Simulation summary

| compound | symmetry | system | functional | remark | result | experiment |
|---|---|---|---|---|---|---|
| chalcopyrite silver indium telluride | - | - | r²SCAN | - | volume 34.1 Å³ per atom | volume 33.02 Å³/atom (diffraction) |
| tetragonal Ru₈Ta | I4/mmm | uniaxial [001] strain of +0.5% | GFN1-xTB (tight binding) | - | volume 14.1 Å³ per atom | - |
| Ga4PAsSb2 | Amm2 | at 1 GPa | TM | doubtful: the cell isn't fully relaxed | calculated smallest direct gap 0.188 eV | - |
| Cu3AsS4 | I-42m | at 1.5 GPa | revTPSS | - | density of states within about 0.2 eV of the Fermi level 0.073 states/eV per atom | - |
| MgAg5P | P4/mmm | - | LAK | doubtful: it includes the strain energy of another functional's geometry | formation energy 0.11 eV per atom | - |
| orthorhombic Al₄CuMnSc₂ | Amm2 | - | GGA-PBEsol | - | density of states within about 0.2 eV of the Fermi level 0.662 states/eV per atom; spin polarisation near the Fermi level -28.11 %; largest spin moment on one atom 1.992 μB | - |
| monoclinic AuCuBa₂As₂ | C2/m | [010]–[100] shear strain: +0.75% | MACE-MPA-0 (machine-learned potential) | - | energy relative to the unstrained cell 0.144 meV/atom; shear stress 0.228 GPa | - |
| rhombohedral thallium bismuth sulfide | R3m | - | HSE | - | formation energy -0.39 eV per atom | - |
| orthorhombic C₆H₁₁NO₂ | Pna2₁ | at a pressure of 6 GPa | HSE06+D3 | - | volume 6.5 Å³ per atom | - |
| orthorhombic GeSi₆C₇ | Imm2 | - | PET-OMat-S (machine-learned potential) | - | shear modulus (Hill average) 176.5 GPa; Young's modulus (Hill average) 409.5 GPa; Poisson's ratio (Hill average) 0.160; Vickers hardness (empirical estimate) 26.65 GPa; longitudinal speed of sound in a polycrystal 11.00 km/s; transverse speed of sound in a polycrystal 6.999 km/s | - |
| monoclinic ZrSrSbPO₈ | Cm | same cell size and shape as SrZrSbAsO₈ | r²SCAN | doubtful | hole mass (harmonic mean over directions) 4.776 m_e | - |
| Sc8MnCu2 | C2/m | - | r²SCAN | - | density of states within about 0.4 eV of the Fermi level 0.907 states/eV per atom | - |
| cubic Zn₁₂Cr | Im-3 | - | BLYP | not the ground state | magnetic moment 0.21 μB per atom | - |
| rhombohedral strontium hafnate | R-3c | - | LDA | - | volume 13.1 Å³ per atom | - |
| monoclinic CoNbTa₂Zr₂ | C2/m | - | r²SCAN | doubtful: the average over energy may be far from the value at the Fermi level itself, and can even change the other way | density of states within about 0.2 eV of the Fermi level 0.655 states/eV per atom | - |
| tetragonal In₃Ru | P4₂/mnm | (110)-plane biaxial strain: +3% | CAM-B3LYP | - | calculated band gap 2.62 eV | - |
| C7H4Br2Se | P21/m | - | HSE06+D3(BJ) | - | calculated smallest direct gap 1.853 eV | - |
| monoclinic SnZrSSe₃ | Cm | - | rev-vdW-DF2 | - | volume 25.7 Å³ per atom | - |
| orthorhombic PtRu₅CoTa₅ | Imm2 | - | r²SCAN | - | volume 15.2 Å³ per atom | - |
| Ta2W3Ni | C2 | at 8 GPa | HSE12s | - | calculated band gap 0.00 eV | - |
| tetragonal CoPtSr₂Si₂ | P-4m2 | (001)-plane biaxial strain: +0.8% | SCAN | - | density of states within about 0.2 eV of the Fermi level 0.467 states/eV per atom | - |
| monoclinic SnAuAgO₂ | C2/c | - | GGA-PBEsol | - | electron effective mass 0.41 electron masses | - |
| SrZnGeSe4 | Ama2 | - | LDA | doubtful: it includes the strain energy of another functional's geometry | formation energy -0.89 eV per atom | - |
| trigonal Hg₆S₄SeTe | P3m1 | - | GGA-PBEsol | - | formation energy -0.19 eV per atom | - |